Calculated properties

dicopper tin trisulfide (Imm2) | PBEsol | frequency of the lowest Γ-point optical mode (negative values denote imaginary frequencies) 65.20 cm-1 | orientation-averaged phonon thermal conductivity at 300 K 9.014 W m-1 K-1 | Tr(κ$_{L}$)/3 at 300 K with zero isotopic mass variance 9.147 W m-1 K-1; vs experiment: Cu2SnS3 (phase not stated): thermal conductivity = 2.8 W/(m K) (sample with excess chalcogen)
AlCuTi (P4/nmm), cell parameters taken from VCuAl | HISS | calculated energy gap 0.00 eV
ZrMg2Ga (I4/mmm) | r²SCAN+D3(BJ)-ATM | formation energy -0.13 eV/atom
CuNiTi$_{4}$ (P4/mmm) | LDA | DOS within ~0.2 eV of E$_{F}$ 0.651 states/eV per atom
zirconium(IV) telluride (R-3m) | LDA | calculated energy gap 0.00 eV
barium aluminum oxide (Ama2), under biaxial strain of +2% in the (001) plane, other dimensions fixed | AM05 | calculated smallest valence-to-conduction band gap at the same k-point 3.941 eV; vs experiment: unstrained BaAl2O4 (P63): band gap = 5.8 eV (approximate)
Al$_{3}$Zn (P-6m2) | BEEF-vdW | ρλ perpendicular to the c-axis 5.902 10⁻¹⁶ Ω m² | c-axis resistivity–mean free path product 5.681 10⁻¹⁶ Ω m²
In$_{2}$CsRbSe$_{4}$ (P-6m2) | PET-OMAD-S (machine-learned potential) (remark: without LO-TO splitting) | top zone-centre optical mode 204 cm-1
Ti2ZnGe3 (Amm2), -1% biaxial strain in the (100) plane | PET-OMAD-S (machine-learned potential) | strain energy 1.907 meV atom⁻¹ | mean in-plane normal stress in the tension-positive convention -1.983 GPa
ScLaP$_{2}$ (P4/mmm) | PBEsol (remark: doubtful) | ρ$_{ab}$ (phonon-limited, 300 K) 111.5 μΩ-cm | phonon-induced electrical resistivity in the c direction at 300 K 72.41 μΩ-cm | electron-phonon coupling parameter 0.271 | average distance an electron travels between collisions at 300 K 9.587 nm
Pt4TeS3 (Pm) | LDA | DOS within ~0.2 eV of E$_{F}$ 0.472 states/eV per atom
Ru$_{3}$Hf$_{3}$BP$_{2}$ (P-62m) | HSE06 | calculated energy gap 0.00 eV
In$_{4}$Sr$_{2}$BaO$_{9}$ (R32) | r2SCAN (remark: doubtful: the cell and its end members may not have kept one structure) | mixing enthalpy with respect to R32 Ba$_{3}$In$_{4}$O$_{9}$ and R32 Sr$_{3}$In$_{4}$O$_{9}$ -4.315 meV atom⁻¹
CdSnGeZnSe$_{4}$ (Pm) | PBEsol (remark: doubtful) | static k value 23.4
AlBN2 (R3m) | SevenNet-l3i5 (machine-learned potential) | V/N 8.3 Å^3/atom
Ga$_{3}$Cu$_{2}$La (P6/mmm) | r2SCAN (remark: without LO-TO splitting) | top zone-centre optical mode 242 cm-1
yttrium monotelluride (P4/nmm), cell parameters taken from ScTe | optB88-vdW | calculated energy gap 0.00 eV; vs experiment: unstrained YTe (Fm-3m): band gap = 0 eV (a metal, no gap)
Lu$_{2}$Ba$_{3}$O$_{7}$ (I4/mmm), pressurized to 3 GPa | HSE06 | DOS within ~0.4 eV of E$_{F}$ 0.610 states/eV per atom
SnTi$_{3}$ (Cmcm) | r²SCAN+SOC | V/N 17.8 Å^3/atom
CdCu$_{2}$GeS$_{2}$Se$_{2}$ (Fmm2) | HSE06 (remark: without LO-TO splitting) | top zone-centre optical mode 359 cm-1
Cu2Al2Te2SeS (P1) | HSE06 | average distance d$_{avg}$ from Te to the 4 nearest atoms 2.609 Å
TiAu2In (Fm-3m) | r2SCAN | V/N 18.0 Å^3/atom; vs experiment: volume = 17.38 Å³/atom (diffraction)
RbLiZnO2 (C2/m) | MACE-MPA-0 (machine-learned potential) | formation energy -1.61 eV/atom
AuYNa$_{2}$I$_{5}$Br (P1) | revM06 | calculated smallest valence-to-conduction band gap at the same k-point 5.266 eV